First-principles data

r²SCAN predicts that a FeCoPtNi(11-20) slab (No. 160) (5.2-Å-thick slab) has a surface energy γ of 2.05 J/m^2.
PBEsol gives Sb substituting for Ge (12-fold site) in V10Ge7 (P-31m) (1 in 14) an energy of substitution of 1.17 eV.
r²SCAN predicts that neutral V_{Ni} in NiCuAl4 (No. 164) (cell size N_atoms = 24) has a greatest distance moved by any host atom of 0.053 Å.
HISS predicts that an Al2CS(110) slab (No. 122) (7.1-Å-thick slab) (remark: doubtful: it includes the strain energy of another functional's geometry) has a surface energy γ of 1.67 J/m^2.
PBEsol gives neutral V_{N} (site 3 of 5) in ordered In0.8Ga0.2N (No. 160) (cell size N_atoms = 30) (remark: doubtful) a cell spin magnetic moment of 0.198 μ_B and a maximum spin magnetic moment on a single atom of 0.014 μ_B.
r²SCAN+D3(BJ)-ATM gives WTi2O6 (No. 21) a N(E) within ~0.4 eV of EF of 0.307 states/eV per atom, a spin polarization near the Fermi level of 40.29 % and a maximum spin magnetic moment on a single atom of 0.566 μ_B.
Measurements on Mn3C (Pnma) find a = 5.08, b = 6.772, c = 4.53 Å (experimental cell quoted in Table S5, on the paper's own axes) and a density of 7.53 g/cm³ (X-ray). PBEsol predicts that Mn3C (trimanganese carbide) (No. 62) has an a-axis lattice constant of 4.882 Å, a unit cell dimension b of 6.596 Å, a c lattice constant of 4.394 Å, a crystal density of 8.300 g/cm³, a mean NN distance of 1.950 Å and a mean interatomic distance between manganese and its 2 nearest neighbouring atoms of 1.964 Å.
WC gives Ge_{As} in BaHfAs2O8 (No. 147) (1 of 6 replaced) (remark: doubtful: it includes the strain energy of another functional's geometry) an energy of substitution of 0.53 eV.